crystal & space group & case & measured & functional & remark & calculated band gap [eV] \\
\hline
Al$_3$InS$_6$ & No. 8 & +3% biaxial strain in the (001) plane, other dimensions held & - & HSE06 & - & 3.55 \\
AuAlS$_2$ & No. 13 & - & - & sX-LDA & - & 1.49 \\
Na2MnSnTe4 & P-4 & - & - & GW (G₀W₀@r2SCAN) & - & 1.62 \\
HfTi$_3$C$_2$N$_2$ & No. 139 & - & - & PBEsol & - & 0.00 \\
ZrAgGa & No. 187 & on the lattice of ZrAgAl & - & HSE06 & - & 0.00 \\
CuCl$_3$ & No. 12 & -3.6% uniaxial strain along [001], other dimensions held & - & HSE06+D3(BJ) & - & 1.63 \\
VW$_3$N$_4$ & No. 38 & on the lattice of TaW3N4 & - & PBEsol & - & 0.00 \\
Ga$_4$GeBi$_2$Se & No. 121 & - & - & PBEsol & - & 0.00 \\
TiWCAs & P-6m2 & - & - & rVV10 & - & 0.00 \\
W2SnSe3S2Te & Cm & - & - & LDA & doubtful: the gap is so narrow that the bands may be crossed or inverted & 0.12 \\
InSbO$_3$ & No. 33 & - & - & CAM-B3LYP & - & 6.13 \\
Xe & No. 223 & - & Xe (solid, Fm-3m): band gap 9.3 eV (55 K) & RS-DDH & - & 9.74 \\
Ag$_2$InSnSb$_2$ & No. 160 & - & - & AM05 & - & 0.00 \\
ZrPd$_5$Ga & No. 123 & - & - & SCAN+rVV10 & - & 0.00 \\
RbZn$_2$BO$_3$Cl$_2$ & No. 155 & at 6 GPa & RbZn2BO3Cl2 (R32) at ambient pressure: optical gap 6.26 eV (UV absorption) & DD-RSH-CAM+SOC & - & 7.87 \\
PbCdSn$_2$Se$_4$ & No. 47 & - & - & HSE06 & - & 0.00 \\